Simulation summary

When MnV2O4 in Fd-3m is calculated with MS2, the C33 is 223 GPa, the C44 is 68.7 GPa and the C66 is 68.7 GPa.
As measured, ZrGeO4 (I41/a) has a volume of 10.41 Å³/atom (diffraction). We ran r²SCAN+D4 on ZrGeO4 in I41/a and found that its V/N is 10.4 Å³ per atom.
Measurements on NaAsSe2 (Pc) find a band gap of 1.75 eV (powder, optical absorption edge). We ran rVV10 on NaAsSe2 in Pbca and found that its theoretical bandgap energy is 0.89 eV.
When half-Heusler HfNiSn is calculated with optB88-vdW, the formation energy from the elements is -0.64 eV/atom.
Experimentally, AgBr (Fm-3m) has a = 5.774 Å (fcc). We ran PBEsol on rock-salt AgBr and found that its cell parameter a is 5.675 Å.
In the lab, Ta4AlC3 (P63/mmc) shows a = 3.08, c = 23.7 Å (MAX phase). When Ta4AlC3 MAX phase is calculated with PBE, the cell parameter a is 3.138 Å and the c-axis lattice parameter is 24.243 Å.
We ran BLYP on Ba3Sr2Ti5O15 in C2/m and found that its V/N is 13.1 Å³ per atom.
When KYbSiS4 in P21 is calculated with SCAN, the local spin moment on Yb is 0.71 μB.
In the lab, CuI (F-43m) shows a highest zone-centre phonon of 133.3 cm⁻¹ (zinc blende (gamma), single crystal, 10 K, first-order Raman scattering). When gamma-CuI is calculated with RPBE (remark: without LO-TO splitting), the maximum zone-center phonon frequency (no LO-TO splitting) is 104 1/cm.
Measurements on BaBr2 (Pnma) find a formation enthalpy of -757.3 kJ/mol, or -2.616 eV/atom (298 K). We ran r²SCANh on orthorhombic BaBr2 and found that its formation energy from the elements is -2.60 eV/atom.
We ran revPBE+D3 on δ-TiN (remark: the same as its TO mode, since it is a metal in this method) and found that its LO phonon frequency at Γ is 556 1/cm.
When Lu5Ge3 in P63/mcm is calculated with r2SCAN, the V/N is 23.1 Å³ per atom.
We ran rev-vdW-DF2 on Ba6Al4(B6O13)(B6O14)(BO3)2 in P-1 and found that its cell parameter a is 7.042 Å, its b is 13.897 Å, its c-axis lattice parameter is 14.761 Å, its interaxial angle alpha is 86.37 deg, its β angle is 89.07 deg and its unit-cell parameter γ is 83.37 deg.
As measured, Co3O4 (Fd-3m) has a = 8.083 Å (normal spinel, powder XRD). When spinel Co3O4 is calculated with optB88-vdW, the cell parameter a is 8.087 Å.
We ran LAK on perovskite GdScO3 and found that its formation energy from the elements is -3.78 eV/atom.
As measured, In2O3 (Ia-3) has a = 10.14 Å (cubic). We ran BEEF-vdW on c-In2O3 and found that its cell parameter a is 10.322 Å.
We ran PET-OMat (a learned potential that was trained on PBE), at its own relaxed structure and not DFT's on Co2TiSi in Fm-3m and found that its V/N is 11.8 Å³ per atom.
In experiments on TmAs (Fm-3m), a = 5.711 Å (NaCl type). We ran RPBE on NaCl-type TmAs and found that its cell parameter a is 5.794 Å.
As measured, NiAl (Pm-3m) has a formation enthalpy of -117 kJ/mol. We ran AM05 on B2 NiAl in Pm-3m and found that its formation energy from the elements is -0.68 eV/atom.
In experiments on Ba4Ru3O10 (Cmce), the ordered moment is 1 μB (for Ru, roughly, the largest, on the Ru at the trimers' ends). We ran r²SCAN+D4 on Ba4Ru3O10 in Cmce and found that its local spin moment on Ru is 1.07 μB.
When V5Ge3 in I4/mcm is calculated with LAK (remark: in its own antiferromagnetic order), the magnetization M is 0.00 μB/atom.
When Co3Sn2S2 (R-3m) is measured, the volume is 15.54 Å³/atom (diffraction). When Co3Sn2S2 in R-3m is calculated with rev-vdW-DF2, the V/N is 15.5 Å³ per atom.
We ran HSE06 on HoCoO3 in Pnma (on the r2SCAN+U structure) (remark: 4f levels left out) and found that its theoretical bandgap energy is 3.18 eV.
As measured, Na (Im-3m) has a bulk modulus of 6.61 GPa (bcc, single crystal, from stiffness constants). We ran HSEsol on body-centered cubic Na and found that its bulk modulus B is 8 GPa.
We ran BEEF-vdW on Ba3Tb2P4S16 in Pbcn (remark: 4f levels left out) and found that its theoretical bandgap energy is 2.48 eV.
In experiments on Ba5Ta4O15 (P-3m1), the volume is 14.23 Å³/atom (diffraction). When hexagonal perovskite Ba5Ta4O15 is calculated with r²SCANh, the V/N is 14.3 Å³ per atom.
When SnO (P4/nmm) is measured, the formation enthalpy is -280.71 kJ/mol (romarchite). When α-SnO in P4/nmm is calculated with r²SCAN+rVV10, the formation energy from the elements is -1.43 eV/atom.
In experiments on Y2O3 (Ia-3), the bulk modulus is 146 GPa (powder, equation of state). We ran PET-OMAD, Reuss's bound at 300 K, on a structure that the potential relaxed and DFT didn't on cubic Y2O3 in Ia-3 and found that its bulk modulus B is 139 GPa.
Experimentally, TiC (Fm-3m) has a shear modulus of 186 GPa (single crystal, 298 K), a Young's modulus of 450 GPa (fcc), a Poisson's ratio of 0.19 (face centered cubic), a C11 of 500 GPa (cubic, single crystal, 298 K) and a C12 of 113 GPa. We ran rVV10 on rock-salt TiC in Fm-3m and found that its shear modulus of a randomly oriented polycrystal is 175 GPa, its E_iso is 424 GPa, its Poisson's ratio of a randomly oriented polycrystal is 0.211, its C11 is 495 GPa, its C12 is 119 GPa and its C13 is 119 GPa.
When xenotime TbPO4 is calculated with r²SCAN0 (remark: 4f levels left out), the theoretical bandgap energy is 9.08 eV.
Experimentally, CuGaS2 (I-42d) has a bulk modulus of 94 GPa (chalcopyrite). We ran PBEsol, Reuss's bound at 300 K, on the crystal relaxed again in that on chalcopyrite CuGaS2 in I-42d and found that its bulk modulus B is 84 GPa.
As measured, KO2 (I4/mmm) has a volume of 18.16 Å³/atom (diffraction). We ran optB88-vdW on tetragonal KO2 in I4/mmm and found that its V/N is 16.5 Å³ per atom.